Simulation summary

r²SCAN+rVV10 run on HfSeSi (P4/nmm) finished: average volume per atom = 18.1 Å³ per atom; vs measured: volume 18.27 Å³/atom (diffraction)